Measurements on SnO (P4/nmm) find a formation enthalpy of -285.8 kJ/mol (298 K). When SnO [Pmn21] is calculated with LDA (remark: doubtful: it includes the strain energy of another functional's geometry), the formation energy per atom is -1.4 eV atom⁻¹.
We ran PBEsol on IrO$_4$Ti [Cmmm] and found that its formation energy per atom is -1.9 eV atom⁻¹.
When ordered Sc$_{0.75}$Al$_{0.25}$N [Pm$\bar{3}$m] is calculated with PBEsol, the formation energy per atom is -1.8 eV atom⁻¹.
We ran PBE on B$_6$Ni$_{23}$ [Fm$\bar{3}$m] and found that its formation energy per atom is -0.2 eV atom⁻¹.
We ran LDA on ordered Zn$_{0.25}$Cd$_{0.75}$Te [P$\bar{4}$3m] and found that its formation energy per atom is -0.4 eV atom⁻¹.
When ordered InSe$_{0.75}$S$_{0.25}$ [Cm] is calculated with r2SCAN+rVV10 (remark: doubtful: it includes the strain energy of another functional's geometry), the formation energy per atom is -0.7 eV atom⁻¹.
We ran PBE on ordered Ge$_{0.3}$Si$_{0.7}$ [Imm2] and found that its formation energy per atom is 0.0 eV atom⁻¹.
When Ga2Al2SbAs3 [P3m1] is calculated with PET-MAD-S 1.6 (machine-learned potential), the formation energy per atom is -0.4 eV atom⁻¹.
When AgBa$_2$F$_6$Li [Fm$\bar{3}$m] is calculated with PBE, the formation energy per atom is -3.0 eV atom⁻¹.
We ran PBEsol+D3 on AsLi$_2$O$_{12}$SbSr$_6$ [R$\bar{3}$] (remark: doubtful: it includes the strain energy of another functional's geometry) and found that its formation energy per atom is -2.6 eV atom⁻¹.
When FH$_7$Sr$_4$ [P$\bar{4}$3m] is calculated with PET-MAD-S 1.6 (machine-learned potential), the formation energy per atom is -1.1 eV atom⁻¹.
As measured, AuSn (P63/mmc) has a formation enthalpy of -30.5 kJ/mol (at 273 K, by metal solution calorimetry). When δ-AuSn is calculated with PBE, the formation energy per atom is -0.2 eV atom⁻¹.
We ran LDA on Al$_3$BN$_4$ [P$\bar{6}$m2] (remark: doubtful: it relaxed to a cell whose proportions differ from the given one's by over 8%) and found that its formation energy per atom is -0.9 eV atom⁻¹.
We ran r2SCAN on ScInN2 [R-3m] (remark: doubtful: it includes the strain energy of another functional's geometry) and found that its formation energy per atom is -1.1 eV atom⁻¹.
When an ultrathin sheet of CdI2-type platinum diselenide (1 layer) is calculated with SevenNet-l3i5 (machine-learned potential) (remark: doubtful: it includes the strain energy of another functional's geometry), the formation energy per atom is -0.4 eV atom⁻¹.
We ran MACE-MPA-0 (machine-learned potential) on GeSiCSn [P3m1] and found that its formation energy per atom is 0.4 eV atom⁻¹.
Experiment gives ZnSe (F-43m) a formation enthalpy of -163 kJ/mol (298 K). When zinc selenide [P4$_2$/mnm] is calculated with RPBE (remark: doubtful: it includes the strain energy of another functional's geometry), the formation energy per atom is -0.6 eV atom⁻¹.
When Ag2Cu3Cl4Br [R3m] is calculated with PBE, the formation energy per atom is -0.4 eV atom⁻¹.
When Pb$_2$S$_3$Sn [I4/mmm] is calculated with PBE, the formation energy per atom is -0.5 eV atom⁻¹.
When Al$_4$Sr [I4/mmm] is calculated with PBEsol, the formation energy per atom is -0.2 eV atom⁻¹.
We ran PET-OMAD-S (machine-learned potential) on a sheet of NbSnS4 [C2/m] (1 layer) (remark: doubtful: it includes the strain energy of another functional's geometry) and found that its formation energy per atom is -0.7 eV atom⁻¹.
When ordered Si$_{1.5}$Ge$_{0.5}$C [Imm2] is calculated with LDA (remark: doubtful: it includes the strain energy of another functional's geometry), the formation energy per atom is 0.1 eV atom⁻¹.
Experimentally, BP (cubic, F-43m) has a formation enthalpy of -115.5 kJ/mol, or -0.5985 eV/atom (298 K). We ran LDA on boron phosphide [P6$_3$/mmc] and found that its formation energy per atom is 0.0 eV atom⁻¹.
When SSe$_2$Te$_3$Zn$_6$ [P31m] is calculated with PBE, the formation energy per atom is -0.6 eV atom⁻¹.
When a sheet of SnPtS2Se2 [C2/m] (1 layer) is calculated with PET-MAD-S 1.6+D3(BJ) (machine-learned potential), the formation energy per atom is -0.4 eV atom⁻¹.
When Ge$_2$NiPd$_2$Ru [P4/nmm] is calculated with PBEsol, the formation energy per atom is -0.3 eV atom⁻¹.
When InSr$_3$ [Fm$\bar{3}$m] is calculated with PET-MAD-S 1.6 (machine-learned potential), the formation energy per atom is -0.2 eV atom⁻¹.
When As$_2$CrV [Pmc2$_1$] is calculated with r2SCAN, the formation energy per atom is -0.3 eV atom⁻¹.
We ran PET-OMAD-S (machine-learned potential) on an ultrathin sheet of ordered SnS$_{0.5}$Se$_{0.5}$ [P2$_1$/m] (1 layer) (remark: doubtful: it includes the strain energy of another functional's geometry) and found that its formation energy per atom is -0.4 eV atom⁻¹.
We ran r2SCAN on Sc6AlInN8 [P2] and found that its formation energy per atom is -1.8 eV atom⁻¹.
We ran MACE-MPA-0 (machine-learned potential) on ordered RbTlBr$_{0.5}$Cl$_{2.5}$ [I4mm] and found that its formation energy per atom is -1.4 eV atom⁻¹.
In experiments on SnO2 (rutile, P42/mnm), the formation enthalpy is -138.8 kcal/mol. When anatase-type tin dioxide [I4$_1$/amd] is calculated with LAK (remark: doubtful: it includes the strain energy of another functional's geometry), the formation energy per atom is -2.0 eV atom⁻¹.